DFT results

CaAl₂O₄ (calcium aluminum oxide) [P2₁/m, #11], compare: structure
functional: RPBE
RPBE equilibrium volume: 11.38 Å³ per atom
RPBE formation energy: -2.831 eV per atom
measured: CaAl2O4 (P21/c): volume 12.73 Å³/atom (diffraction), formation enthalpy -2321.3 kJ/mol (298 K)

CaBeO2 [P3121], compare: mixture
functional: RPBE
RPBE equilibrium volume: 11.07 Å³ per atom
RPBE formation energy: -2.637 eV per atom

Mo2MnB4 [Immm], compare: mixture
functional: RPBE
RPBE equilibrium volume: 9.49 Å³ per atom
RPBE formation energy: -0.357 eV per atom
highest RPBE on-site magnetic moment: 2.46 μB

WCoP [Pnma], compare: mixture
functional: RPBE
RPBE equilibrium volume: 12.40 Å³ per atom
RPBE formation energy: -0.388 eV per atom

Dy₅Pd₂Bi intermetallic [I4/mcm, #140], compare: mixture
functional: RPBE
remark: 4f levels left out
RPBE equilibrium volume: 27.23 Å³ per atom
RPBE formation energy: -0.686 eV per atom

Ge₂SiO₆ [C2, #5], compare: mixture
functional: RPBE
RPBE equilibrium volume: 14.65 Å³ per atom
RPBE formation energy: -1.843 eV per atom

CaNi₄Ga₂ intermetallic [P4₂/mnm, #136], compare: mixture
functional: RPBE
RPBE equilibrium volume: 14.99 Å³ per atom
RPBE formation energy: -0.336 eV per atom

Mo3Ge4Si2 [Pnma], compare: mixture
functional: RPBE
RPBE equilibrium volume: 15.66 Å³ per atom
RPBE formation energy: -0.234 eV per atom

Ca2Pd8As [P4/mmm], compare: mixture
functional: RPBE
RPBE equilibrium volume: 18.01 Å³ per atom
RPBE formation energy: -0.502 eV per atom

Rh3PbB [Pm-3m], compare: mixture
functional: RPBE
RPBE equilibrium volume: 15.02 Å³ per atom
RPBE formation energy: -0.190 eV per atom

Ba₅Ta₂O₁₀ (barium tantalum oxide) [C2, #5], compare: mixture
functional: RPBE
RPBE equilibrium volume: 18.50 Å³ per atom
RPBE formation energy: -2.722 eV per atom

BaPaRhIr intermetallic [Pmmn, #59], compare: elements
functional: RPBE
RPBE equilibrium volume: 28.47 Å³ per atom
RPBE formation energy: -0.629 eV per atom

PdAl₁₂ intermetallic [Cmmm, #65], compare: mixture
functional: RPBE
RPBE equilibrium volume: 17.14 Å³ per atom
RPBE formation energy: -0.116 eV per atom

SrCN₂ [I4/mcm, #140], compare: structure
functional: RPBE
RPBE equilibrium volume: 14.98 Å³ per atom
RPBE formation energy: -0.659 eV per atom
measured: SrCN2 (R-3m): volume 17.12 Å³/atom (293 K, diffraction); SrCN2 (phase not stated): formation enthalpy -72.5 kcal/mol (298 K)

IrB₃S₃ [Cm, #8], compare: mixture
functional: RPBE
RPBE equilibrium volume: 12.53 Å³ per atom
RPBE formation energy: -0.200 eV per atom

W₂CO₂ [P6₃/mmc, #194], compare: mixture
functional: RPBE
RPBE equilibrium volume: 13.30 Å³ per atom
RPBE formation energy: -1.109 eV per atom

LaRh₃B₂ (lanthanum rhodium boride) [P6/mmm, #191], compare: mixture
functional: RPBE
RPBE equilibrium volume: 14.05 Å³ per atom
RPBE formation energy: -0.656 eV per atom
measured: volume 13.63 Å³/atom (diffraction)

TiNb₅B₆S₆ [P31m, #157], compare: mixture
functional: RPBE
RPBE equilibrium volume: 17.10 Å³ per atom
RPBE formation energy: -0.939 eV per atom